According to PBE+D3(BJ), hexagonal GaTe has a single-crystal elastic constant C44 of 10.72 GPa, a Poisson's ratio (Hill) of 0.236 and a density of states N(E) averaged over approximately EF ± 0.2 eV of 0.016 states/eV per atom.

According to DFT (PBE), InGaSbAs (P3m1) has a density of states N(E) averaged over approximately EF ± 0.2 eV of 0.120 states/eV per atom.

According to DFT (PBE), AlB2-type TaB2 (P6/mmm) (+1.5% biaxial strain in the (0001) plane) has an average volume per atom of 9.4 Å^3/atom. In experiments on unstrained TaB2 (P6/mmm), the volume is 8.90 Å³/atom (diffraction).

At the HSE06@PBE level, W2MoS4Se2 (Cm) shows a calculated minimum direct band gap of 2.138 eV.

At the DFT (PBEsol) level, ordered In0.5Ga0.5S (P4/mmm) shows a bulk modulus B0 of 73 GPa.

At the DFT (PBEsol) level, GdScIr4 (F-43m) shows a ρ of 15.74 g cm⁻³, a mean distance to the closest neighbouring atom of 2.773 Å, a cell parameter a of 7.427 Å and an average distance from the Gd site to its 16 nearest neighbors of 3.114 Å.

According to DFT (r2SCAN), OsAl2 (I4/mmm) (+1.6% biaxial strain in the (001) plane) has a lowest zone-center optical phonon frequency (negative if imaginary) of 240.0 cm-1.

According to DFT (LDA), HP3-SiS2 (+1.5% biaxial strain in the (001) plane) has a strain energy of 0.455 meV atom⁻¹ and an average in-plane normal stress (+ tensile, − compressive) of 0.290 GPa.

At the DFT (LDA) level, CdSnSe2 (P4mm) (remark: doubtful) shows a density of states N(E) averaged over approximately EF ± 0.2 eV of 0.245 states/eV per atom.

At the PET-OMat-S (machine-learned potential) level, TaNbC (P3m1) (+4.5% biaxial strain in the (10-10) plane) shows a strain energy of 68.84 meV atom⁻¹ and an average in-plane normal stress (+ tensile, − compressive) of 17.16 GPa.

At the DFT (r2SCAN) level, IrPdGeSi (Pmn21) (remark: doubtful: it includes the strain energy of another functional's geometry) shows an E_form of -0.53 eV per atom.

According to HSE06@PBE, PbSnO2 (P21/m) has a calculated band gap of 1.13 eV.

According to DFT (PBE), ordered Mg0.5Zn0.5Te (Pm) has a ρ of 4.500 g cm⁻³ and a mean distance to the closest neighbouring atom of 2.718 Å.

According to DFT (PBEsol), La2AlGaO6 (R-3) (at 15 GPa) has a calculated minimum direct band gap of 4.330 eV.

At the DFT (LDA) level, SrMnTiSe4 (Imma) (+3% biaxial strain in the (001) plane) shows a net magnetic moment μ of 0.71 μB/atom.

According to DFT (PBEsol), Mg2CdZn2Te5 (Imm2) (-1.5% biaxial strain in the (010) plane) has a strain energy of 3.203 meV atom⁻¹ and an average in-plane normal stress (+ tensile, − compressive) of -1.095 GPa.